Calculated properties

Crystal; Symmetry; Case; Method; Result; observed
Mg2OsH6; Fm-3m; -1.5% biaxial strain in the (111) plane; DFT (PBEsol); "a 6.566 angstrom; crystallographic density Dx 5.749 g/cc; mean nearest-neighbor separation 1.828 angstrom; shortest bond length from Mg to its first coordination sphere 2.303 angstrom; distance from Mg to its farthest first-shell neighbor 2.341 angstrom; εzz (z normal to the (111) plane) 0.846 %"; unstrained Mg2OsH6 (K2PtCl6 type, Fm-3m): a = 6.683 Å (powder, X-ray and neutron diffraction)
tetragonal TiRuO₄; P4̄2₁m, no. 113; -; DFT (PBE); "a 4.665 angstrom; c lattice constant 5.879 angstrom; crystallographic density Dx 5.528 g/cc; mean nearest-neighbor separation 1.946 angstrom; shortest bond length from Ti to its first coordination sphere 1.945 angstrom; distance from Ti to its farthest first-shell neighbor 2.025 angstrom"; -
tetragonal ordered W₀.₅Mo₀.₅O₃; P4mm, no. 99; -; DFT (PBE); "a 5.314 angstrom; crystallographic density Dx 5.382 g/cc; mean nearest-neighbor separation 1.815 angstrom"; -
monoclinic VPtTe₄; P2/m, no. 10; (100) in-plane biaxial strain of -1.5%; PBE+D3(BJ); "a 5.725 angstrom; b 3.776 angstrom; c lattice constant 6.734 angstrom; crystallographic density Dx 8.627 g/cc; mean nearest-neighbor separation 2.682 angstrom; shortest bond length from Te to its first coordination sphere 2.670 angstrom"; -
monoclinic Al₆P₄SbAs; Cm, no. 8; -; DFT (PBEsol); "a 6.876 angstrom; b 11.91 angstrom; c lattice constant 6.876 angstrom; crystallographic density Dx 3.016 g/cc; mean nearest-neighbor separation 2.397 angstrom; interaxial angle β in the conventional cell 109.4 °"; -
monoclinic HfO₂; P2₁/c, no. 14; -; DFT (PBEsol); "a 5.078 angstrom; b 5.157 angstrom; c lattice constant 5.246 angstrom; crystallographic density Dx 10.32 g/cc; interaxial angle β in the conventional cell 99.65 °"; a = 5.116, b = 5.172, c = 5.295 Å (on the paper's own axes), density = 10.3 g/cm³ (monoclinic, powder)
triclinic LiCoP₂O₇; P1, no. 1; -; PBE+U; "a 4.519 angstrom; b 5.218 angstrom; c lattice constant 5.225 angstrom"; -
monoclinic ordered Hf₀.₂₅Ti₀.₇₅O₂; Cm, no. 8; -; DFT (PBEsol); "a 12.46 angstrom; b 3.810 angstrom; c lattice constant 6.644 angstrom; crystallographic density Dx 4.959 g/cc; mean nearest-neighbor separation 1.880 angstrom; interaxial angle β in the conventional cell 107.1 °"; -